| Crystal | Space group | Case | Method | Formation energy [eV per atom] | observed |
|---|---|---|---|---|---|
| L21 AlHfCu2 | - | - | r2SCAN+rVV10 | -0.36 | - |
| thallium tungstate | P-3m1, no. 164 | - | DFT (r2SCAN) | -1.75 | Tl2WO4 (phase not stated): formation enthalpy -1159 kJ/mol (298 K) |
| AlZrAu2 | Fm-3m, no. 225 | - | r2SCAN+rVV10 | -0.57 | - |
| FeSi31 | I-43m | - | DFT (r2SCAN) | 0.08 | - |
| Os2CeB2 | Fddd, no. 70 | - | r2SCAN+rVV10 | -0.50 | - |
| LaGeBr | P-3m1, no. 164 | - | r2SCAN+rVV10 | -1.48 | - |
| AuLu8Na7S16 | Cm, no. 8 | treated as non-magnetic | hybrid DFT (HSE06) | -1.92 | - |
| Ca15FeS16 | I4/mmm | - | DFT (r2SCAN) | -2.31 | - |
| hexagonal osmium diboride | - | - | r2SCAN+rVV10 | -0.22 | - |
| Mg26CuO27 | I4/mmm, no. 139 | - | hybrid DFT (HSE06) | -2.71 | - |
| Ba2AuO2I | R-3m | - | r2SCAN+rVV10 | -2.10 | - |
| AgBa2O2Cl | R-3m, no. 166 | - | DFT (r2SCAN) | -2.25 | - |
| antiperovskite La3InO | Pm-3m | - | r2SCAN+rVV10 | -1.63 | - |
| Mg2ThGe2 | P4/mmm, no. 123 | - | DFT (r2SCAN) | -0.53 | - |
| Ir2CaGe2 | I4/mmm, no. 139 | - | r2SCAN+rVV10 | -0.72 | - |
| PbRhLi2 | F-43m, no. 216 | - | r2SCAN+rVV10 | -0.32 | - |
| MgLu8Na7S16 | R-3m, no. 166 | - | hybrid DFT (HSE06) | -1.96 | - |
| MnCa15S16 | Im-3m, no. 229 | - | DFT (r2SCAN) | -2.36 | - |
| In3Sc | I4/mmm, no. 139 | - | r2SCAN+rVV10 | -0.38 | - |
| InGa15N16 | P3m1 | - | r2SCANh | -0.62 | - |
| In2IrLi | Fm-3m, no. 225 | - | DFT (r2SCAN) | -0.40 | - |
| inverse perovskite PbBa3O | - | - | r2SCAN+rVV10 | -1.65 | - |
| iron trigallide | P4_2/mnm, no. 136 | - | DFT (r2SCAN) | -0.10 | formation enthalpy -99.2 kJ/mol (powder, 298 K, direct synthesis calorimetry) |
| Ca15BaS16 | Im-3m, no. 229 | - | DFT (r2SCAN) | -2.44 | - |
| Ce2AsSe | P4/mmm, no. 123 | - | r2SCAN+rVV10 | -1.97 | - |
| Sr2AgO2Br | R-3m | - | r2SCAN+rVV10 | -2.20 | - |
| LaSiBr | P-3m1, no. 164 | - | r2SCAN+rVV10 | -1.49 | - |
| CsCl-type AuSc | - | - | DFT (r2SCAN) | -0.86 | formation enthalpy -152 kJ/mol, or -0.789 eV/atom |
| OsMo2B2 | Pnnm, no. 58 | - | r2SCAN+rVV10 | -0.38 | - |
| Zn16S15Br | I-43m, no. 217 | - | DFT (r2SCAN) | -0.90 | - |
| Ga2Mg2Ce | P4/mmm, no. 123 | - | DFT (r2SCAN) | -0.44 | - |
| CeRhSi2 | Cmcm | - | r2SCAN+rVV10 | -0.97 | - |